At the r²SCAN+rVV10 level, Si₃C (P4̄m2) shows a volume per atom of 14.6 A^3/atom. According to r²SCAN+rVV10, InSn₄Sb₇ (P2₁/m) has a bulk modulus K of 43 GPa. At the r²SCAN+rVV10 level, Cs₂SbBr₆ (Fm3̄m) shows a crystallographic density Dx of 4.60 g/cm³, a formation energy with respect to competing phases of -32 meV atom⁻¹, a cohesive energy per atom of 2.80 eV per atom and a density of states at the Fermi level of 0.38 per eV per atom. At the G₀W₀@r²SCAN level, NaNbS₂ (P6₃/mmc) shows an electron complexity factor (G0W0) of 6.3, a minimum eigenvalue of the G0W0 electron effective mass tensor of 0.45 m_0, a G₀W₀ conduction-band effective mass in the heavy-mass direction of 0.80 m_0, an assured electron Fermi-surface complexity factor Nv*K* at the G₀W₀ level of 6.3 and an assured G0W0 electron DOS effective mass of 2.15 m_0. According to r²SCAN+U, K₂NiO₃ (Cmcm) has a bulk modulus K of 63 GPa. According to HSE06, AgScTe₂ (R3m) has a magnetization M of 0.00 μB/atom. At the HSE06, on the structure from r²SCAN, of the electrons alone, at long wavelengths level, CdSc₂O₄ (Pnma) shows a HSE06 refractive index of 2.090 and a HSE06 birefringence of 0.057. At the r²SCAN+rVV10 level, NaVO₃ (010) (Cc) shows a surface energy of 0.62 J/m². According to r²SCAN+rVV10, ZnIn₆SiAs₂Se₉ (P3m1) has a volume per atom of 30.5 A^3/atom. According to HSE06, GaAlGeSiAs2 (P63mc) has a HSE06 Fermi surface complexity factor for electrons of 14.6, a HSE06 electron effective mass along the lightest direction of 0.30 m_0, a largest principal electron effective mass (HSE06) of 0.66 m_0, a HSE06 minimum direct CB1–CB2 splitting near the CBM of 0.00 eV, an assured Fermi surface complexity factor for electrons from HSE06 of 14.6 and an assured electron DOS mass mde calculated with the HSE06 hybrid functional of 2.18 m_0. At the r²SCAN level, Hf₂IrPtSnBi (Pmm2) shows a bulk modulus K of 150 GPa. When AlAs (F-43m) is measured, the volume is 22.67 Å³/atom (diffraction). According to r²SCAN, AlAs (Pbam) has a volume per atom of 23.3 A^3/atom. According to a thermal average over PBEsol's bands (fitted to HSE06's, with spin-orbit coupling), zinc-blende BeSe (F-43m) (carriers: holes) has a m*h,cond (HSE06 bands) of 0.568 m_0. According to r²SCAN, CoZn3 (I4/mmm) (remark: the magnetic order is undecided) has a magnetization M of 0.00 μB/atom. At the r²SCAN level, Th2Ta2ON4S2 (I4/mmm) (temperature: 300) shows a lattice thermal conductivity along the most conductive direction at room temperature (BTE, r2SCAN) of 14.29 W/mK, a direction-averaged phonon thermal conductivity of the isotopically pure crystal at room temperature from the Boltzmann transport equation with r2SCAN of 10.96 W/mK, a Γ_4ph/Γ_total of heat-carrying phonons at room temperature (r2SCAN, BTE) of 5.3 %, a phonon mean free path at 50% cumulative lattice thermal conductivity at room temperature (BTE, r2SCAN) of 36.3 nm, a κph,a (300 K, r2SCAN BTE) of 14.29 W/mK and a κ_lat,b (300 K, BTE, r2SCAN) of 14.29 W/mK. According to r²SCAN, Sc₄GaGe₃O₄ (103) (P4̄m2) has a surface energy of 0.97 J/m².